First-principles data

DFT (r2SCAN) predicts that A15 Ti₃Ir (Pm-3n, no. 223) (+2% [001] uniaxial strain) has a crystal density of 8.923 g/cm3, a mean nearest-neighbour (NN) spacing of 2.564 angstrom, a distance from titanium to the closest atom in its first coordination shell of 2.469 angstrom, a distance from Ti to its farthest first-shell neighbor of 3.094 angstrom and a mean ε_trans of -0.871 %.

In the lab, unstrained C18H12CuS12 (P-1) shows a volume of 12.90 Å³/atom (293 K, diffraction). rVV10 gives triclinic C₁₈H₁₂CuS₁₂ (P-1, no. 2) ((010) in-plane biaxial strain of +0.75%) a mean atomic volume of 12.7 Å3/atom.

MACE-MPA-0 (machine-learned potential) predicts that tetragonal Pd₂PtNi₉ (P4/mmm, no. 123) (remark: without LO-TO splitting) has an ω_max(Γ) of 240 1/cm.

DFT (r2SCAN) gives monoclinic VMo₂NbO₈ (P2/m, no. 10) ((100) in-plane biaxial strain of +0.5%) a mean atomic volume of 10.9 Å3/atom.

SevenNet-l3i5 (machine-learned potential) predicts that orthorhombic YSiNO₂ (Imma, no. 74) has a lowest optical-branch frequency at the BZ center (negative for an imaginary mode) of -161.5 1/cm.

HSE06+D3 predicts that trigonal ordered In₀.₈₇₅Ga₀.₁₂₅Se₀.₅S₀.₅ (P3m1, no. 156) (at 1 GPa) has a relative change in volume ΔV/V0 of -4.091 %.

HISS predicts that rhombohedral Mn₂CrGeS₆ (R3, no. 146) (+4.5% uniaxial deformation along [0001], cell otherwise fixed) has a calculated band gap Eg of 0.00 eV.

DFT (LDA) gives ScGe2 (C2/m) a mean atomic volume of 18.8 Å3/atom.

hybrid DFT (HSE06) predicts that rhombohedral K₂InBiI₆ (R3, no. 146) has an electron effective mass m* of 0.37 m₀.

DFT-PBEsol predicts that Sr2RuFeO6 (C2/m) (-0.5% uniaxial strain along [100]) has a N(E) within ~0.2 eV of EF of 0.482 states/eV per atom, a spin polarisation in the vicinity of the Fermi level of 26.45 % and a largest local magnetic moment (spin contribution) of 2.745 μB.

rVV10 predicts that triclinic C₁₄H₁₆N₂O₆ (P-1, no. 2) (at 4 GPa) (remark: doubtful) has a hole conductivity effective mass (directional harmonic mean) of 2.473 m₀.

AFQMC predicts that rhombohedral carbon disulfide (R-3m, no. 166) has an E_coh per atom of 4.184 eV atom⁻¹.

hybrid DFT (HSE06) gives Ba3SiO (Pm-3m) (on the lattice of Sr3SiO) a N(E) within ~0.2 eV of EF of 0.051 states/eV per atom.

rev-vdW-DF2 gives MoReTe4 (P-6m2) a net magnetic moment μ of 0.07 μ_B/atom.

M06 gives monoclinic ZrPtSSe₃ (Cm, no. 8) a calculated smallest valence-to-conduction band gap at the same k-point of 2.659 eV and a median of the optical transition energies of 5.004 eV.

hybrid DFT (HSE06) gives tetragonal Sc₅PdGa₄ (P4/mmm, no. 123) a lowest optical-branch frequency at the BZ center (negative for an imaginary mode) of 67.36 1/cm.

hybrid DFT (HSE06) predicts that monoclinic InFeGaF₆ (C2, no. 5) (ferromagnetic alignment) has a net magnetic moment μ of 0.44 μ_B/atom.

rVV10 gives trigonal Hf₃W₂Se₉Te (P3m1, no. 156) a formation energy per atom of -0.77 eV atom⁻¹.

DFT (r2SCAN) gives monoclinic CoIrGe₂ (P2₁, no. 4) a mean atomic volume of 13.8 Å3/atom.

DFT (r2SCAN) predicts that Pt2NiSi3 (R3m) (-2% biaxial strain in the (11-20) plane) has a relative change in the (11-20) interplanar spacing of 2.824 %.

DFT (r2SCAN) gives orthorhombic SrBeSi (Pnma, no. 62) a N(E) within ~0.4 eV of EF of 0.195 states/eV per atom.

LAK gives tetragonal Ba₃In₂O₆ (I4/mmm, no. 139) a calculated smallest valence-to-conduction band gap at the same k-point of 2.113 eV.

hybrid DFT (HSE06) predicts that tetragonal Y₃Fe₂Au (P4/mmm, no. 123) has a net magnetic moment μ of 1.07 μ_B/atom.

DFT (r2SCAN) predicts that Ti4AlN4 (I4/m) has a mean atomic volume of 10.3 Å3/atom.